Simulation summary

When PbLi2NP (P4/mmm) is calculated with PBE, the C33 is 131.7 GPa and the C44 is 23.55 GPa.
We ran PET-OMat-S (machine-learned potential) on Al4SbAs3 (P3m1) and found that its bulk modulus B_0 is 60 GPa.
When ZrGeO4 (P2/c) is calculated with PBE (remark: doubtful), the direction-averaged hole mass m_h (harmonic mean) is 2.683 m0.
When a sheet of Bi2Se2Te (-2% biaxial strain in its plane) is calculated with PBE, the lowest ω_opt(Γ) (< 0 if imaginary) is 39.35 cm^-1.
We ran r²SCAN+rVV10 on Ni2PtFe (Pmmm) and found that its magnetization M is 1.22 μ_B/atom.
We ran PBEsol on B2CS (R3m) and found that its mean atomic volume is 8.9 A^3/atom.
We ran PBEsol on Nb3Ta3Ge2 (R32) (uniaxial strain ∥ [0001]: -1.5%) and found that its unit cell dimension a is 7.268 Å, its cell length c is 8.719 Å, its mass per unit volume is 12.07 g/cm^3, its average nearest-neighbor distance is 2.625 Å, its shortest Nb–X distance (X in the first shell) is 2.552 Å and its maximum distance from Nb to its first-shell neighbors is 3.186 Å.
When PtMnSb (P4_2/mmc) is calculated with revTPSS, the density of electronic states g(E) within roughly 0.2 eV on either side of the Fermi level is 0.449 states/eV per atom, the spin polarization near the Fermi level is -10.72 % and the highest spin moment of any atom is 4.128 Bohr magnetons. As measured, PtMnSb (F-43m) has an ordered moment of 4.02 μB (for Mn, the spin part alone, by x-ray magnetic circular dichroism).
We ran PBE on SiO2 (C2/c) and found that its electron effective mass is 0.54 m0. When SiO2 (amorphous) is measured, the electron mass is 0.5 m_e (film, tunnelling effective mass, thermally grown thin oxide, Fowler-Nordheim tunnelling).
We ran r2SCAN on Al5Ti3 (Pmmm) and found that its mean atomic volume is 15.8 A^3/atom.
We ran PBEsol on In2KCAs (P4mm) (cell parameters taken from KIn2CP) (remark: doubtful) and found that its density of electronic states g(E) within roughly 0.2 eV on either side of the Fermi level is 0.157 states/eV per atom.
We ran MACE-MPA-0 (machine-learned potential) on β-Si3N4 (P63/m starting geometry) and found that its energy per atom referenced to the P31c structure is -6.05 meV per atom.
We ran PBE+D3(BJ) on Mo4Te3S5 (Cm) ((100)-plane biaxial strain: -0.5%) and found that its maximum distance from Mo to its first-shell neighbors is 2.724 Å and its relative change in the (100) interplanar spacing is 0.220 %.
When Cd2BaP2 (P-3m1) (cell parameters taken from BaCd2As2) is calculated with PBEsol, the C33 is 81.13 GPa, the C44 is 27.88 GPa, the ν (Hill average) is 0.200, the longitudinal sound velocity v_l (polycrystalline) is 3.946 km/s, the transverse acoustic velocity v_T in polycrystalline form is 2.417 km/s and the θ_D from the mean sound velocity is 265.0 K.
We ran LDA on Co9S8 (Fm-3m) (+1.5% biaxial strain in the (110) plane, other dimensions held) and found that its density of electronic states g(E) within roughly 0.4 eV on either side of the Fermi level is 0.452 states/eV per atom.
When AlInCu2O4 (C2/m) ((001)-plane biaxial strain: +1%) is calculated with SevenNet-0 (machine-learned potential) (remark: without LO-TO splitting), the highest phonon wavenumber at q = 0 (without LO–TO splitting) is 656 cm^-1.
When Al4C2Ge (R3m) is calculated with PET-MAD-S 1.6 (machine-learned potential) (remark: without LO-TO splitting), the highest phonon wavenumber at q = 0 (without LO–TO splitting) is 831 cm^-1.
We ran PBE+SOC on AlAg (P-6m2) ((0001)-plane biaxial strain: +1%) and found that its density of electronic states g(E) within roughly 0.2 eV on either side of the Fermi level is 0.251 states/eV per atom and its mean Fermi velocity ⟨v_F⟩ is 9.756 10⁵ m/s.
When Ga6RbCs (Cm) is calculated with PBEsol, the formation energy per atom is -0.18 eV atom⁻¹.
We ran GW (G₀W₀@PBEsol) on anatase-type ZrO2 (cell parameters taken from SnO2) and found that its calculated smallest direct gap is 5.902 eV. Experiment gives unstrained ZrO2 (monoclinic, P21/c) a smallest direct gap of 5.3 eV (electron energy loss spectroscopy).
We ran r2SCAN on TaNb2N3 (P-6m2) (-1.5% biaxial strain in the (0001) plane) and found that its mean atomic volume is 10.6 A^3/atom.
We ran PBE on GaFe6Sb (P-6m2) (FM state) and found that its magnetization M is 1.73 μ_B/atom.
We ran PBE on Y2GeSiO7 (Cm) ((010)-plane biaxial strain: -1%) and found that its maximum distance from Ge to its first-shell neighbors is 1.762 Å and its relative change in the (010) interplanar spacing is 1.104 %.
When A15 V3Si (Pm-3n) is calculated with r2SCAN (remark: doubtful: the average over energy may be far from the value at the Fermi level itself, and can even change the other way), the density of electronic states g(E) within roughly 0.2 eV on either side of the Fermi level is 1.440 states/eV per atom.
We ran PBEsol+D3 on Bi2Sb2Se3Te3 (Pm) ((001)-plane biaxial strain: -1.5%) and found that its calculated smallest direct gap is 0.207 eV.
When Mo2Nb3ZrC3 (P3m1) is calculated with PET-OMat-S (machine-learned potential), the G_VRH is 80.35 GPa, the Hill-averaged Young's modulus is 212.8 GPa, the C11 is 364.1 GPa, the C12 is 110.3 GPa, the C13 is 128.7 GPa and the C33 is 354.1 GPa.
We ran optB86b-vdW on Mo3WSe8 (Pmm2) (shear strain of +3.6% between the [100] and [010] directions) and found that its calculated band gap is 0.73 eV.
When a sheet of ReTe2 is calculated with PBE, the E_vac − E_F is 3.65 eV.
We ran MACE-MPA-0+D3(BJ) (machine-learned potential) on LuScO3 (C2/m) and found that its G_VRH is 47.77 GPa, its Hill-averaged Young's modulus is 129.4 GPa, its ν (Hill average) is 0.355, its longitudinal sound velocity v_l (polycrystalline) is 5.356 km/s, its transverse acoustic velocity v_T in polycrystalline form is 2.540 km/s and its θ_D from the mean sound velocity is 371.4 K.
We ran GLLB-SC on cubic BaCl2 (Fm-3m) (uniaxial strain ∥ [001]: +1%) (remark: doubtful) and found that its electron effective mass is 0.90 m0.
When fcc Co is calculated with r2SCAN, the bulk modulus B_0 is 206 GPa. In experiments on it, the bulk modulus is 187 GPa (fcc).
We ran PBEsol on B19 AuTi (Pmma) (remark: doubtful: it includes the strain energy of another functional's geometry) and found that its formation energy per atom is -0.42 eV atom⁻¹.